Calculated properties

monoclinic FrGdMo$_{2}$O$_{8}$ (No. 13); r²SCAN+U; mean Bader basin volume (Fr): 40.9 Å³; mean Bader basin volume (Gd): 14.0 Å³; mean Bader basin volume (Mo): 10.0 Å³; mean Bader basin volume (O): 15.9 Å³
triclinic TaV$_{2}$O$_{6}$ (No. 1); HSE06; sizes of the largest moments within atomic spheres (V): 1.49 μB
monoclinic Rb$_{4}$(O$_{2}$)Br$_{3}$ (No. 15); r²SCAN+rVV10; field gradient Vzz (O): -24.4 ×10²¹ V/m²; field gradient's asymmetry (O): 0.87; quadrupole coupling size (O): 15.1 MHz; highest NQR line (O): 4.08 MHz
tetragonal La$_{2}$PdO$_{4}$ (No. 130); HSE06; calculated band gap: 3.3 eV
hexagonal YbCuGe (No. 194); r²SCAN; volume: 19 Å³ per atom [expt.: YbCuGe (P63mc): volume 18.04 Å³/atom (diffraction)]
orthorhombic CsAuPuSe$_{3}$ (No. 63); r²SCAN+rVV10; formation energy: -1.3 eV per atom
monoclinic Ca$_{3}$LaV$_{4}$O$_{12}$ (No. 6); r²SCAN+U; volume: 11 Å³ per atom
monoclinic SrO$_{2}$ (No. 15); r²SCAN; electrons per atom (filled shells, O 2p): 4.7; band centre from the valence band top (filled shells, O 2p): -2.79 eV
trigonal NiMn(SeO$_{4}$)$_{2}$ (No. 164); r²SCAN+U shifted to the HSE06 gap; refractive index at long wavelengths: 1.82; electronic permittivity: 3.32; refractive index at 589 nm: 1.85; birefringence at long wavelengths: 0.015; birefringence at 589 nm: 0.020; Abbe number: 36
ZnF2 (Pbcn); r²SCAN; bulk over shear modulus: 3.09; longitudinal sound speed: 5.58 km/s; transverse sound speed: 2.66 km/s; mean sound speed: 2.99 km/s; Debye temperature: 396 K; minimum lattice thermal conductivity: 1.2 W/(m K) [expt.: ZnF2 (rutile, P42/mnm): longitudinal speed of sound 5.643 km/s (296 K, isotropic Hill average from single-crystal elastic constants, ultrasonic pulse), transverse speed of sound 2.82 km/s (296 K, isotropic Hill average from single-crystal elastic constants, ultrasonic pulse), Debye temperature 416.7 K (296 K, from elastic constants, from Hill average sound velocities at room temperature, ultrasonic pulse)]
monoclinic Sc$_{5}$SiTe$_{5}$ (No. 12); r²SCAN+rVV10; interband ε2 (0.5 eV): 3.0; interband ε2 (0.75 eV): 3.4; interband ε2 (1 eV): 4.9; interband ε2 (1.25 eV): 6.5; interband ε2 (1.5 eV): 9.4; interband ε2 (2 eV): 10
orthorhombic K$_{2}$Li$_{14}$Zr$_{3}$O$_{14}$ (No. 71); r²SCAN; bulk modulus: 89 GPa
monoclinic Mn$_{2}$NiPt$_{8}$ (No. 12); r²SCAN; formation energy: -0.3 eV per atom
Mg3RhIn3 (P63/mmc); r²SCAN; interband ε2 (3 eV): 12; interband ε2 (5 eV): 4.8
LaYCo2Si4 (Pm); r²SCAN; nearest neighbours (Co–Si): 2.25 Å; nearest neighbours (Y–Si): 2.92 Å; nearest neighbours (La–Si): 3.00 Å
Sc4Bi2PSe (P2/m); r²SCAN; elastic constant (C44): 60.0 GPa; elastic constant (C55): 58.8 GPa; elastic constant (C66): 45.6 GPa; elastic constant (C15): -14.5 GPa; elastic constant (C25): 14.8 GPa; elastic constant (C35): -0.5 GPa
Ba4In3Ge (Pmm2); r²SCAN; electrons per atom (filled shells, Ge 4s): 1.6; band centre from the Fermi level (filled shells, Ge 4s): -7.67 eV; electrons per atom (filled shells, Ge 4p): 3.7; band centre from the Fermi level (filled shells, Ge 4p): -1.36 eV
triclinic Li$_{3}$BiO$_{3}$ (No. 2); r²SCAN shifted to the HSE06 gap; refractive index at long wavelengths: 1.98; electronic permittivity: 3.91; refractive index at 589 nm: 2.05; birefringence at long wavelengths: 0.050; birefringence at 589 nm: 0.055; Abbe number: 19
In3UCl7 (Cm); r²SCAN+U; formation energy: -1.5 eV per atom
monoclinic K$_{2}$VO$_{2}$(PO$_{4}$) (No. 14); HSE06; calculated least direct gap: 5.12 eV; calculated band gap with spin-orbit coupling: 5.10 eV
V10Fe (C2/m); r²SCAN; mean Bader basin volume (V): 12.7 Å³; mean Bader basin volume (Fe): 16.1 Å³
trigonal RbSrInCl$_{6}$ (No. 163); r²SCAN+rVV10; hole mass (in the ab plane): 23 m_e; hole mass (along c): 10 m_e
Ag2MnGeTe4 (Pmn21); r²SCAN+rVV10; bulk modulus: 44 GPa
cubic FePtAl$_{2}$ (No. 225); r²SCAN; unscreened plasma energy of free electrons: 2.80 eV; lowest plasmon: 21.40 eV; plasmonic quality −ε1/ε2 at 633 nm: 0.16; sunlight absorbed by an opaque piece: 42 %; daylight through a 10 nm film: 24 %; mean interband ε2 from 800 to 2500 nm: 38